r2SCAN meta-GGA run on RaSnF6 in R-3 finished: K_0 = 41 GPa
SevenNet-l3i5 (machine-learned potential) run on La2Y2In2O in I4/mmm finished: K_0 = 64 GPa
DFT (PBEsol) run on NiCu15 in P-6m2 finished: K_0 = 171 GPa
PET-OMat-S (machine-learned potential) run on Ti2W2N3 in I4/mmm finished: K_0 = 304 GPa
EAM (force field) run on TiTa2Mo in F-43m finished: K_0 = 185 GPa
MACE-MPA-0 (machine-learned potential) run on NaPbLaBr6 in P3 finished: K_0 = 29 GPa
MACE-MPA-0 (machine-learned potential) run on Sn3Ga in Pm-3m finished: K_0 = 55 GPa
SevenNet-l3i5 (machine-learned potential) run on Na3SbF6 in R3 finished: K_0 = 31 GPa
SevenNet-l3i5 (machine-learned potential) run on Mg2Ru3O8 in C2/m (remark: doubtful: the cell is unstable against strain in DFT) finished: K_0 = 140 GPa
DFT (PBEsol) run on SrN6 in Fddd finished: K_0 = 42 GPa; vs experiment: bulk modulus 49.1 GPa
r2SCAN meta-GGA run on Al6AsSb5 in Pmm2 finished: K_0 = 58 GPa
PET-OMat-S (machine-learned potential) run on SrBiFeZrO6 in R3 (remark: not the ground state) finished: K_0 = 118 GPa
MACE-MPA-0 (machine-learned potential) run on Be2Zn3S3Te2 in R3m finished: K_0 = 55 GPa
PET-OMat-S (machine-learned potential) run on AlMoN2 in P-3m1 finished: K_0 = 289 GPa
DFT (PBEsol) run on Sr4Rh2Au2CN in I4/mmm finished: K_0 = 73 GPa
r2SCAN meta-GGA run on ordered Hf0.5Ti0.5GeO4 in C2/m, with the lattice vectors of HfSnGe2O8 finished: K_0 = 201 GPa
DFT (PBEsol) run on RuCuP in F-43m, on the lattice of RuPtP finished: K_0 = 147 GPa
PET-OMat-S (machine-learned potential) run on ordered Hf2IrAs0.75P0.25 in Cm finished: K_0 = 147 GPa
SevenNet-0 (machine-learned potential) run on CsHF2 in P63/mmc finished: K_0 = 16 GPa
Stillinger-Weber (force field) run on 9R-ZnS in R3m finished: K_0 = 80 GPa; vs experiment: ZnS (zincblende, F-43m): bulk modulus 77 GPa (low-temperature limit)
GAM run on Ga2AlAs2Sb in P3m1 finished: K_0 = 48 GPa
SevenNet-0 (machine-learned potential) run on AuCu3-type UPb3 finished: K_0 = 60 GPa
DFT (PBEsol) run on K2Na2PoS in P4/nmm finished: K_0 = 19 GPa
MACE-MPA-0 (machine-learned potential) run on SrPtGa6 in P4/mmm finished: K_0 = 63 GPa
DFT (PBEsol) run on Cu3Au-type Ni3Sn finished: K_0 = 189 GPa
HSE06 hybrid DFT run on CaIrIn in Pnma finished: K_0 = 88 GPa
DFT-LDA run on CoCu3 in P4/nmm finished: K_0 = 201 GPa
r2SCAN meta-GGA run on Zr2OsSi2 in C2/m finished: K_0 = 177 GPa
SevenNet-l3i5 (machine-learned potential) run on FePt3Ni2 in P1, P1 ordering finished: K_0 = 184 GPa
HSE06 hybrid DFT run on Sc4GaC2Sb in P-6m2 finished: K_0 = 103 GPa
PET-OMat-S (machine-learned potential) run on La3LuBiSb3 in Amm2 finished: K_0 = 51 GPa
MACE-MPA-0 (machine-learned potential) run on Cu3BiSe4 in P-43m finished: K_0 = 50 GPa